Simulation summary

Q: What does r2SCAN+D3(BJ) give for SOF$_{2}$ in P1?
A: The volume is 16 Å³/atom.

Task: estimate the r2SCAN result for CuLa$_{2}$Sr in P4mm.
Answer: volume 33 Å³/atom

Q: What does r2SCAN give for Ta$_{6}$Zr$_{3}$B$_{2}$C in C2/m?
A: The volume is 17 Å³/atom.

Task: estimate the r2SCAN result for Hg4S3Se in I4/mmm.
Answer: volume 22 Å³/atom

Task: estimate the r2SCAN result for ordered AlP$_{0.875}$As$_{0.125}$ in P3m1.
Answer: volume 21 Å³/atom

Task: estimate the HSE06 result for CdHg3S3Se in R3m.
Answer: volume 27 Å³/atom

Q: What does rev-vdW-DF2 give for ordered PbHf$_{0.5}$Zr$_{0.5}$O$_{3}$ in P1?
A: The volume is 14 Å³/atom.

Q: What does PBEsol give for Ga2STe2 in I41md?
A: The volume is 34 Å³/atom.

Q: What does HISS give for RhBiSe in P213?
A: The volume is 21 Å³/atom.

Task: estimate the r2SCAN+D3(BJ) result for InBr$_{2}$Cl in P1.
Answer: volume 30 Å³/atom

Task: estimate the HSE06 result for CsRb2Ir3Te6 in Cm.
Answer: volume 30 Å³/atom

Task: estimate the PBEsol result for Ga$_{3}$Cu$_{2}$La in P6/mmm (+0.8% biaxial strain in the (10-10) plane).
Answer: volume 17 Å³/atom

Task: estimate the SG4 result for NbSiAs in P4/nmm (-3% biaxial strain in the (110) plane).
Answer: volume 15 Å³/atom
Measurements on unstrained NbSiAs (P4/nmm) find a volume of 16.04 Å³/atom (diffraction).

Q: What does mBEEF give for LiTiIrSn in F-43m?
A: The volume is 15 Å³/atom.

Q: What does LDA give for ordered YHfGe$_{0.5}$Si$_{0.5}$ in P4mm?
A: The volume is 21 Å³/atom.

Task: estimate the HSE06 result for GaAlNP in R3m.
Answer: volume 15 Å³/atom